Formula  Space group  Case  Functional  Remark  Result  experimental value
Li2La2GaSi2  Cmc21, No. 36  -  DFT-PBEsol  -  density 4.710 g/cm³; mean distance to the nearest neighbour 2.725 Å; lattice constant a 4.418 Å; lattice constant b 19.01 Å; lattice constant c 7.010 Å; mean distance from the Ga site to its 3 nearest neighbours 2.513 Å  -
hcp rhenium  P63/mmc, No. 194  +0.8% strain applied along the [1-100] axis  EAM (force field)  -  volume 14.8 Å³/atom  unstrained Re (P63/mmc): volume = 14.71 Å³/atom (diffraction)
Tl2CuInCl6  P-3m1, No. 164  -  MACE-MPA-0 (machine-learned potential)  -  volume 29.0 Å³/atom  -
MgZn2O3  Cc  -3% uniaxial strain along [001]  MACE-MPA-0 (machine-learned potential)  -  volume 12.2 Å³/atom  -
hexagonal diamond silicon  P63/mmc, No. 194  -  GFN1-xTB (tight binding)  -  volume 22.0 Å³/atom  Si (Fd-3m): volume = 20.02 Å³/atom (diffraction)
orthorhombic NiGe  Pnma  -  DFT (r2SCAN)  -  density of states within about 0.2 eV of the Fermi level 0.255 states/eV per atom  -
W2Mo2S3Se5  P3m1, No. 156  ε_biax = -2% in the (0001) plane  GFN1-xTB (tight binding)  -  electron effective mass 0.94 m_e  -
InGaO3  Cm, No. 8  +2% strain applied along the [010] axis  revPBE  doubtful: it includes the strain energy of another functional's geometry  energy relative to the unstrained cell -3.724 meV/atom  -
Ga2InN3  R3, No. 146  -0.8% strain applied along the [0001] axis  DFT (r2SCAN)  -  hole mass (harmonic mean over directions) 0.354 m_e; energy relative to the unstrained cell 0.762 meV/atom; uniaxial stress, positive in tension -2.253 GPa  -
Bi4Te3SSe2  Pm, No. 6  -2% strain applied along the [001] axis  r2SCAN+rVV10  -  calculated band gap 0.69 eV  -
marcasite-type ruthenium diantimonide  Pnnm, No. 58  ε_biax = +1.2% in the (001) plane  SCAN  -  volume 21.5 Å³/atom  unstrained RuSb2 (Pnnm): volume = 21.05 Å³/atom (diffraction)
AgInW2O8  P2/c  -0.8% biaxial strain in the (001) plane  PBE0@PBE  -  calculated band gap 4.59 eV  AgInW2O8 (P2/c): band gap = 3.12 eV (nanostructure, UV-vis diffuse reflectance)